We ran SOGGA on CdCu2GeTe4 [I-42m, tetragonal] and found that its mean atomic volume is 28 Å³/atom.

We ran PBEsol0 on SiSb4Te7 [P-3m1, trigonal] (remark: doubtful) and found that its calculated minimum vertical band gap is 1.034 eV.

When ZrTi2VC4 [C2/m] (-3.6% biaxial strain in the (001) plane, other dimensions held) is calculated with PET-MAD-S 1.6 (machine-learned potential), the strain-induced change in total energy is 56.38 meV per atom and the average in-plane stress (tensile positive) is -26.02 GPa.

When CoTi3Hf3Sb2 [P-62m, hexagonal] is calculated with DFT-PBEsol (remark: without LO-TO splitting), the ω_max(Γ) is 241 1/cm.

We ran vdW-DF2 on As2O3 [R3m, rhombohedral] (remark: doubtful: it relaxed to a cell whose proportions differ from the given one's by over 8%) and found that its formation energy from the elements is -1.3 eV per atom. In the lab, As2O3 (phase not stated) shows a formation enthalpy of -157 kcal/mol (298 K).

When Zr2Co2Ni [Immm] (-1.6% biaxial strain in the (001) plane) is calculated with TM, the DOS within ~0.2 eV of EF is 1.124 states/eV per atom.

We ran DFT-PBEsol on Al2NiNd [Cmcm, orthorhombic] (+1% [001] uniaxial strain) (remark: doubtful: the run may have ended in a false, metastable or unconverged electronic or spin state) and found that its DOS within ~0.2 eV of EF is 2.154 states/eV per atom, its spin polarization near EF is 72.63 % and its highest spin magnetic moment among all atomic sites is 3.120 μB.

When Ga2InPd2RuMg3 [Amm2, orthorhombic] is calculated with hybrid DFT (HSE06), the formation energy from the elements is -0.5 eV per atom.

When Co2Fe3Rh2Ir [Fmmm, orthorhombic] is calculated with SOGGA, the magnetic moment is 1.3 μB per atom.

When In5AlP3Sb3 [Amm2] is calculated with DFT (LDA), the DOS within ~0.4 eV of EF is 0.382 states/eV per atom.

When WV2HfO10 [P4, tetragonal] is calculated with DFT-PBEsol, the formation energy from the elements is -2.5 eV per atom.

When AlLaSe2 [Cm, monoclinic] (at p = 6 GPa) is calculated with DFT (r2SCAN), the mean atomic volume is 23 Å³/atom.

We ran r²SCAN+rVV10 on WOBr2I2 [P-1] (P-1 order with 57% unlike pairs) and found that its calculated band gap is 0.4 eV.

We ran hybrid DFT (HSE06) on Hf3VS4Te4 [P3m1, trigonal] and found that its calculated band gap is 0.0 eV.

When W3Sn [Pm-3n] is calculated with PET-MAD-S 1.6 (machine-learned potential), the formation energy from the elements is 0.4 eV per atom.

When Zn2MgK3Sb3O12 [C2, monoclinic] is calculated with PBEsol0, the calculated band gap is 4.6 eV.

We ran DFT-PBEsol on ZnCu3Mg2S6 [P2/m, monoclinic] and found that its mean atomic volume is 16 Å³/atom.

When Al3InAs4 [Amm2, orthorhombic] is calculated with GFN1-xTB (tight binding), the relative energy E_rel (reference: Pmm2 ordering) is 10.16 meV per atom.

When PtLi3NaO4 [P1, triclinic] (Cm configuration, 38% heteroatomic pairs) is calculated with r²SCAN+rVV10, the E_rel (reference: Cm ordering, 58% unlike pairs) is 63.03 meV per atom.

We ran DFT-PBEsol on SrTiH4 [R-3m] (at 8 GPa) and found that its calculated band gap is 0.0 eV.

When Pb3GeTeSSe2 [C2/m, monoclinic] is calculated with MACE-MPA-0 (machine-learned potential), the formation energy from the elements is -0.4 eV per atom.

We ran DFT (r2SCAN) on VAlMg2O6 [R3, rhombohedral] and found that its hole effective mass (harmonic mean over directions) is 1.384 m_0.

When rock-salt AlP [Fm-3m, cubic] is calculated with DFT-PBEsol, the DOS within ~0.2 eV of EF is 0.331 states/eV per atom, the ⟨vF⟩ is 6.658 10⁵ m/s, the VRH shear modulus G is 47.88 GPa, the E_VRH is 125.3 GPa, the stiffness matrix element C11 is 207.2 GPa and the stiffness matrix element C12 is 59.90 GPa.

We ran DFT-PBEsol on SnZr3 [P63/mmc, hexagonal] and found that its mean atomic volume is 22 Å³/atom. When SnZr3 (Pm-3n) is measured, the volume is 22.31 Å³/atom (diffraction).